MgAuCl3 in R-3, on the lattice of MgAgCl3 by HSE => mean distance to the nearest neighbour 2.481 Å, mean distance from the Au site to its 3 nearest neighbours 2.474 Å
MoSSe, two-dimensional structure by r²SCAN (remark: doubtful) => electron affinity 4.59 eV
rhombohedral lead niobium oxide (Pb$_3$Nb$_2$O$_8$) in R$\bar{3}$m, rhombohedral by HSE => calculated band gap 4.14 eV [expt.: Pb3Nb2O8 (phase not stated): band gap 2.72 eV]
tetragonal magnesium sodium tin sulfide (MgNa$_2$SnS$_4$) in I$\bar{4}$, tetragonal, on the lattice of MgNa2SnSe4 by r²SCAN => electron effective mass 0.38 m_e
monoclinic mercury manganese fluoride (HgMnF$_6$) in C2/m, monoclinic by r²SCAN+rVV10 => volume 12.0 Å³/atom
CeSn in I41/amd by MACE-MPA-0 (machine-learned potential) => elastic constant C11 86.04 GPa, elastic constant C12 93.92 GPa, elastic constant C13 8.26 GPa, elastic constant C33 76.25 GPa, elastic constant C44 -37.86 GPa
MnNi5Ga2 in I4/mmm by GGA-PBEsol (remark: not the ground state) => volume 11.4 Å³/atom
β-Li3TaO4 in C2/c, +2% uniaxial strain along [001], other dimensions held by GGA-PBEsol (remark: doubtful) => hole mass (harmonic mean over directions) 1.989 m_e
monoclinic AlGaBP$_3$ in Cm, monoclinic by SevenNet-0 (machine-learned potential) => volume 17.4 Å³/atom
orthorhombic uranium oxide (U$_3$O$_8$) in Cmmm, orthorhombic by HSE => magnetic moment 0.18 μB/atom
monoclinic VTaSi$_6$C$_8$ in Pm, monoclinic by GGA-PBEsol => reflectance at 589 nm 31.37 %, refractive index at 589 nm 3.360, extinction coefficient at 589 nm 0.758, refractive index at 193 nm 3.092, extinction coefficient at 193 nm 1.779
SnSi7C2 in Cm, +1.6% biaxial strain in the (001) plane, other dimensions held by HSE (remark: doubtful) => calculated band gap 0.38 eV
LiMgSc8Au2Zn4 in P2/m by PET-OMat-S (machine-learned potential) => shear modulus (Hill average) 31.13 GPa, Young's modulus (Hill average) 81.18 GPa, Poisson's ratio (Hill average) 0.304, longitudinal speed of sound in a polycrystal 4.487 km/s, transverse speed of sound in a polycrystal 2.381 km/s, elastic Debye temperature 292.9 K
orthorhombic CHN by HSE06+D3 (remark: doubtful: two programs disagree under rVV10) => volume 13.7 Å³/atom
Ga6Al2Se5S3 in P3m1, at 3 GPa by evGW0@r²SCAN => calculated smallest direct gap 2.829 eV
monoclinic Ga$_3$In$_2$P$_4$Sb in Cm, monoclinic, -1.2% uniaxial strain along [010] by GGA-PBEsol => volume 23.4 Å³/atom
KNaTlPO4 in I-4 by r²SCAN => formation energy -2.14 eV/atom
Se2S in P21, at 8 GPa by LDA => electron effective mass 0.37 m_e
tetragonal intermetallic MgTaAu$_6$ in P4/mmm, tetragonal by GGA-PBEsol => formation energy -0.10 eV/atom
tetragonal titanium indium gallium nitride (Ti$_6$InGaN$_2$) in P4/mmm, tetragonal by PET-OMAD-S (machine-learned potential) => bulk modulus 151 GPa
tetragonal intermetallic ScHfGa in P4/nmm, tetragonal by r²SCAN => density of states within about 0.2 eV of the Fermi level 0.740 states/eV per atom
orthorhombic K$_2$SI$_3$Br$_3$ in Fmm2, orthorhombic by HSE => calculated band gap 1.52 eV
monoclinic strontium vanadium iodide (SrVI$_4$) in P2/m, monoclinic by HSE06+D3(BJ) => largest spin moment on one atom 2.693 μB
cubic intermetallic TiTaFeCo in F$\bar{4}$3m, cubic, -3% biaxial strain in the (001) plane, other dimensions held by LDA => density of states within about 0.2 eV of the Fermi level 1.244 states/eV per atom, mean Fermi velocity 2.937 10⁵ m/s, spin polarisation near the Fermi level -0.35 %, largest spin moment on one atom 0.277 μB
rhombohedral Al$_6$C$_3$N$_2$ in R$\bar{3}$m, rhombohedral, -1% uniaxial strain along [1-100] by r²SCAN => volume 11.1 Å³/atom [expt.: unstrained Al6C3N2 (R-3m): volume 11.08 Å³/atom (diffraction)]
hexagonal AlGa$_2$N$_2$P in P6$_3$mc, hexagonal, -3% uniaxial strain along [1-100] by HSE => calculated band gap 0.00 eV
cubic manganese rhodium cobalt silicide (MnRhCoSi) in F$\bar{4}$3m, cubic, -3% biaxial strain in the (001) plane, other dimensions held by HSE => calculated band gap 0.00 eV
monoclinic magnesium rhodium silicide (MgRhSi$_2$) in P2$_1$/m, monoclinic by PET-OMat-S (machine-learned potential) => volume 16.3 Å³/atom
trigonal zirconium carbide (Zr$_2$C) in P$\bar{3}$m1, trigonal by PET-OMat-S (machine-learned potential) => elastic constant C44 19.84 GPa, Poisson's ratio (Hill average) 0.329
tetragonal rubidium sodium manganese oxide (RbNa$_2$MnO$_4$) in I$\bar{4}$, tetragonal by GGA-PBEsol => magnetic moment 0.25 μB/atom
trigonal AlGa$_3$Se$_3$S in P3m1, trigonal by r²SCAN+D3(BJ) => onset of strong absorption (10 per μm) 3.177 eV, reflectance at 589 nm 23.43 %, refractive index at 589 nm 2.876, extinction coefficient at 589 nm 0.039, refractive index at 193 nm 1.940, extinction coefficient at 193 nm 2.227
rhombohedral cesium bismuth sulfide (CsBiS$_2$) in R3m, rhombohedral, on the lattice of CsBiSe2 by GGA-PBEsol => elastic constant C33 49.55 GPa, elastic constant C44 10.05 GPa, Poisson's ratio (Hill average) 0.229, longitudinal speed of sound in a polycrystal 2.887 km/s, transverse speed of sound in a polycrystal 1.713 km/s, elastic Debye temperature 175.9 K